Experiment gives unstrained NiSi2 (Fm-3m) a volume of 13.17 Å³/atom (diffraction). At the DFT (LDA) level, NiSi2 (space group Fm-3m) (+2% biaxial strain in the (001) plane) shows a V/N of 13.0 Å³/atom.

According to optPBE-vdW, LiN3 (space group I4/mcm) has a V/N of 10.8 Å³/atom.

According to GAM, BeHg₃Te₄ (space group I4̄2m) has a V/N of 34.8 Å³/atom.

Measurements on VCo3 (P6/mmm) find a volume of 11.21 Å³/atom (diffraction). At the SevenNet-0 (machine-learned potential) level, VCo3 (space group Pm-3m) shows a V/N of 10.9 Å³/atom.

At the DFT-PBEsol level, MgZn₇O₈ (space group P3m1) shows a V/N of 11.8 Å³/atom.

At the DFT-r2SCAN level, Hg₂Mg₄SeTe₅ (space group P3m1) (-1.6% uniaxial strain along [11-20]) shows a V/N of 33.1 Å³/atom.

According to SG4, BaHOBr (space group P63mc) has a V/N of 23.0 Å³/atom.

At the DFT-r2SCAN level, La₂In₃Ge (space group Pmm2) shows a V/N of 27.9 Å³/atom.

Measurements on MoIr (Pmma) find a volume of 14.64 Å³/atom (diffraction). According to MS0, MoIr (space group Cmmm) has a V/N of 14.7 Å³/atom.

According to PET-OMat-S (machine-learned potential), V4Pd (space group Fmmm) has a V/N of 13.9 Å³/atom.

According to optPBE-vdW, In4GaAsSb4 (space group Imm2) (+1.2% biaxial strain in the (001) plane) has a V/N of 34.6 Å³/atom.

According to DFT-HSE06, AgCu (space group Pm3̄m) has a V/N of 15.0 Å³/atom.

According to rev-vdW-DF2, Sr₃InO (space group Pm3̄m) (-1% biaxial strain in the (001) plane) has a V/N of 27.8 Å³/atom.

At the BEEF-vdW level, BaScGeF (space group P4/nmm) shows a V/N of 26.0 Å³/atom.

According to DFT-r2SCAN, B2 cobalt monosilicide (+1% uniaxial strain along [001]) has a V/N of 10.6 Å³/atom.

According to vdW-DF3-opt2, Cd3Al2O6 (space group I4/mmm) (at 6 GPa) has a V/N of 11.1 Å³/atom.

At the PET-OMAD-S (machine-learned potential) level, ScAlN₂ (space group R3̄m) shows a V/N of 9.7 Å³/atom.

According to PET-OMat-S (machine-learned potential), LuScB₄ (space group Pmmm) has a V/N of 10.7 Å³/atom.

In experiments on unstrained MgCu2SiS4 (Pmn21), the volume is 18.83 Å³/atom (293 K, diffraction). At the DFT-PBEsol level, wurtzite-stannite MgCu₂SiS₄ (+1.5% biaxial strain in the (001) plane) shows a V/N of 18.6 Å³/atom.

At the r²SCAN+rVV10 level, LaAuGe2 (space group R-3m) shows a V/N of 21.7 Å³/atom.

At the MACE-MPA-0+D3(BJ) (machine-learned potential) level, Ga₂Al₂TeSe₅ (space group Cm) shows a V/N of 23.8 Å³/atom.

According to DFT-HSE06, CaZnGe (space group Cmcm) has a V/N of 22.0 Å³/atom.

At the LAK level, BaCaS2 (space group R-3m) shows a V/N of 28.5 Å³/atom.

At the DFT-HSE06 level, W₂Re (space group Cmmm) shows a V/N of 15.4 Å³/atom.

According to GFN1-xTB (tight binding), Al₄As₃Sb (space group Pmm2) (at 4.5 GPa) has a V/N of 21.3 Å³/atom.

At the DFT-PBEsol level, Tl4As3Bi (space group P-43m) shows a V/N of 32.7 Å³/atom.

According to AM05, BaIn₂Ga₂ (space group I4/mmm) has a V/N of 25.5 Å³/atom.

At the DFT-r2SCAN level, CuAl₄Si (space group R3̄m) shows a V/N of 16.8 Å³/atom.

According to DFT (LDA), CsNaLiTaS₄ (space group I4̄) has a V/N of 25.7 Å³/atom.

According to DFT-r2SCAN, SrCaCu₂As₂ (space group P3̄m1) has a V/N of 21.0 Å³/atom.

At the DFT-PBEsol level, SrAsH (space group P21/m) shows a V/N of 21.4 Å³/atom.

At the DFT-PBEsol level, Rb₄CdP₂ (space group R3̄m) shows a V/N of 39.1 Å³/atom.